First-principles data

According to PBE, rhombohedral WTiLi2O6 (R3) has a mean atomic volume of 10 Å³ per atom. According to r2SCAN, rhombohedral antimony (+1% (0001) biaxial strain) has a mean atomic volume of 32 Å³ per atom. In the lab, unstrained Sb (R-3m) shows a volume of 30.14 Å³/atom (diffraction).